TaSe₂ in R3̄m, #166, 2D sheet, layer number N = 1 by r²SCAN+D3(BJ) → formation energy -0.80 eV/atom
Ba2WO5 in Pnma, Se substituting for O (site 3 of 4), 1 in 20 by r2SCAN meta-GGA → computed widest gap near the Fermi level 2.161 eV, computed gap between filled and empty levels 2.161 eV [lab value: undoped Ba2WO5 (Pnma): band gap 3.9 eV (powder, UV-vis diffuse reflectance)]
Co₂Cu₂Ni in C2/m, #12 by rev-vdW-DF2 → density of states within about 0.4 eV of the Fermi level 1.022 states/eV per atom, spin polarisation near the Fermi level -64.05 %, largest spin moment on one atom 1.617 μB
Co₂Pd₃Mn₄ in C2/m, #12 by DFT (PBEsol) → formation energy 0.11 eV/atom
TaNb₂Ru₃GeSi₂ in Amm2, #38 by HSE06 hybrid DFT → density of states within about 0.4 eV of the Fermi level 0.432 states/eV per atom
CsPbSe₃ in P1̄, #2 by DFT (PBEsol) (remark: doubtful) → hole mass (harmonic mean over directions) 0.375 m_e
hcp Fe in P63/mmc, Ni substituting for Fe, 1 in 36 by r2SCAN meta-GGA → density of states within about 0.4 eV of the Fermi level 0.939 states/eV per atom, spin polarisation near the Fermi level -71.58 %, net spin moment of the cell 96.45 μB, largest spin moment on one atom 2.878 μB
Ni₇Sn in Fm3̄m, #225, Mn_Ni (next to 12 Ni), substitution level 1/28 by DFT-LDA (remark: doubtful: it includes the strain energy of another functional's geometry) → substitution energy -0.25 eV
CsGeSbBr₆ in P312, #149, (112̄0) surface plane, 10.8-Å-thick slab by r2SCAN meta-GGA → ionization potential 6.44 eV
ZnVO₃ in Cmcm, #63, P_O (4-fold site), substitution level 1/18 by DFT (PBEsol) → net spin moment of the cell 5 μB, largest spin moment on one atom 0.693 μB
V₄CrMn₃ in P4/mmm, #123, Nb_Cr, substitution level 1/4 by BEEF-vdW (remark: doubtful: the average over energy may be far from the value at the Fermi level itself, and can even change the other way) → density of states within about 0.4 eV of the Fermi level 0.626 states/eV per atom
CoRhF₆ in R3̄, #148 by r²SCAN+rVV10 (remark: doubtful: the run may have ended in a false, metastable or unconverged electronic or spin state) → density of states within about 0.2 eV of the Fermi level 0.603 states/eV per atom, spin polarisation near the Fermi level -96.87 %